Calculated properties

## Ta3CN2 (Amm2), -0.5% biaxial strain in the (001) plane
DFT (PBE) results
average volume per atom: 11.7 A^3/atom

## ZrRuN2 (R-3m, rhombohedral), ε_biax = -2% in the (0001) plane
PET-OMAD-S+D3(BJ) (machine-learned potential) results
lowest zone-centre optic mode frequency (negative when imaginary): 87.40 cm-1

## CsCd4P3 (R-3m)
DFT-LDA results
lowest zone-centre optic mode frequency (negative when imaginary): 41.63 cm-1

## ordered Zr0.75Hf0.25O2 (P-43m, cubic)
WC results
calculated bandgap energy: 4.10 eV

## RuCoNiSi6 (P3m1, trigonal)
r2SCAN meta-GGA results
remark: doubtful: it includes the strain energy of another functional's geometry
formation energy per atom: -0.36 eV per atom

## β-quartz germanium dioxide
HSE06@PBE results
calculated minimum direct band gap: 5.409 eV
experimental value: GeO2 (rutile, P42/mnm): band gap 4.68 eV (10 K, optical absorption)

## WMoTe4 (P-6m2)
r2SCAN+rVV10 results
polycrystalline shear modulus in the Voigt-Reuss-Hill approximation: 30.89 GPa
Young's modulus (Voigt–Reuss–Hill average): 73.75 GPa
elastic stiffness coefficient c11: 133.2 GPa
elastic stiffness coefficient c12: 30.48 GPa
elastic stiffness coefficient c13: 11.83 GPa

## Ni6InBi (Pmm2, orthorhombic)
PET-OMat-S (machine-learned potential) results
lowest zone-centre optic mode frequency (negative when imaginary): 83.46 cm-1